Calculated properties

PBEsol+D3(BJ) run on C4H12Cl2CuN20 [P4nc, #104] finished: highest spin magnetic moment among all atomic sites = 0.600 μB
OFR2 run on Cd3BeTe4 [R3m, #160] (remark: doubtful: it includes the strain energy of another functional's geometry) finished: ΔH_f = -0.40 eV/atom
r2SCAN run on Nb2WSi3C6 [P3m1, #156], +1% uniaxial strain along [1-100] finished: calculated band gap = 0.00 eV
MACE-MPA-0 (machine-learned potential) run on Al2S3 [I41md], on the lattice of Al2Se3 finished: bulk modulus B = 18 GPa
evGW@r2SCAN run on C2N2 [Pbca, #61], +2% biaxial strain in the (001) plane, other dimensions held finished: calculated smallest direct gap = 10.14 eV
PBEsol run on Co2Cu3Pt3 [Pm, #6] finished: net magnetic moment μ = 0.52 μB/atom
PET-OMAD-S (machine-learned potential) run on BaRh3Cd2 [P6/mmm, #191] finished: elastic modulus C44 = 51.58 GPa, Poisson's ratio ν_H in the Hill approximation = 0.301, longitudinal acoustic velocity (polycrystalline average) = 4.316 km s⁻¹, polycrystalline transverse sound velocity = 2.302 km s⁻¹, Debye characteristic temperature from elastic data = 282.7 K
TM run on AgZnIn2 [R-3m, #166], +2.4% biaxial strain in the (0001) plane finished: near-Fermi-level density of states (DOS, window half-width ≈ 0.2 eV) = 0.345 states/eV per atom
GLLB-SC run on InS [Pnnm, #58], +4.5% shear strain between [010] and [001] finished: CBM effective mass = 0.39 m₀; vs lab value: unstrained InS (orthorhombic, Pnnm): electron mass 0.4 m_e
SevenNet-0 (machine-learned potential) run on Y12TlSn3 [P4/mmm, #123] finished: atomic volume = 28.7 Å³ per atom
PBEsol run on Nd2FeCoO6 [P4/mmm, #123], at 5 GPa finished: a-axis length = 3.734 Å, unit-cell edge length c = 7.376 Å, density = 8.060 g/cm3, average nearest-neighbour interatomic distance = 2.000 Å, smallest first-neighbour distance of iron = 1.854 Å, distance from Fe to its farthest first-shell neighbor = 1.867 Å
HSE06 run on Be2Mg3Se2Te3 [R3m], +1% biaxial strain in the (0001) plane finished: calculated smallest direct gap = 2.298 eV, hole eff. mass (directional harmonic avg.) = 0.478 m₀, elastic strain energy = 1.386 meV atom⁻¹, average of the two in-plane principal stresses (tension taken as positive) = 0.840 GPa
TPSS run on Pb2TiTaO6 [P4/mmm, #123] (remark: doubtful: it includes the strain energy of another functional's geometry) finished: ΔH_f = -2.28 eV/atom
r2SCAN run on HgMg3Se2Te2 [R3m, #160] finished: hole eff. mass (directional harmonic avg.) = 0.270 m₀
PBEsol run on CuZrPO5 [C2/c] finished: CBM effective mass = 1.44 m₀
DD-r2SCANH run on CsBH2F2 [P-4m2, #115], Pmm2 order with 67% unlike pairs finished: calculated band gap = 9.24 eV
r2SCAN run on Ti2Ni2Zn3 [C2/m] finished: ΔH_f = -0.31 eV/atom
HSE06 run on In3AlP2Sb2 [C2, #5] finished: calculated band gap = 0.70 eV
vdW-DF run on Ag2CaI4 [C2/m, #12] finished: ΔH_f = -1.18 eV/atom
GW (G₀W₀@HSE06) run on AlBN2 [R3m, #160] finished: calculated smallest direct gap = 6.144 eV
rev-vdW-DF2 run on NbS2 [R-3m, #166], -2% uniaxial strain along [11-20] finished: atomic volume = 19.6 Å³ per atom
rigid-ion Morse (force field) run on hexagonal Gd2O3 [P-3m1, #164] finished: atomic volume = 14.9 Å³ per atom; vs lab value: Gd2O3 (Ia-3): volume 15.70 Å³/atom (diffraction)
BLYP run on AuIn2SnBi [P3m1], +3% biaxial strain in the (0001) plane finished: calculated band gap = 0.00 eV
mBJ run on NaBaTiBiO6 [F-43m, #216] finished: calculated smallest direct gap = 1.502 eV
r2SCAN run on TlAlO2 [Ima2] finished: hole eff. mass (directional harmonic avg.) = 3.490 m₀
PBEsol run on RbVN2 [Fd-3m, #227], on the lattice of CsVN2 (remark: doubtful) finished: hole eff. mass (directional harmonic avg.) = 0.254 m₀
r2SCAN run on Ba2AsH [P4/nmm, #129] finished: ΔH_f = -1.08 eV/atom
PET-OMAD-S (machine-learned potential) run on BaLuP2O8 [P-3m1, #164], +1% biaxial strain in the (0001) plane finished: atomic volume = 15.6 Å³ per atom
HSE06 run on Cu2CdSiSe2Te2 [Fmm2] finished: calculated band gap = 1.21 eV
SevenNet-l3i5 (machine-learned potential) run on Y3TiO [Pm-3m, #221] finished: atomic volume = 21.0 Å³ per atom
PBEsol run on TaV7 [I4/mmm, #139], +3% shear strain between [001] and [100] finished: near-Fermi-level density of states (DOS, window half-width ≈ 0.2 eV) = 1.708 states/eV per atom, elastic strain energy = 1.133 meV atom⁻¹, σ_shear = 0.812 GPa
HSE06 run on CsNa2Bi [R-3m, #166] finished: atomic volume = 40.8 Å³ per atom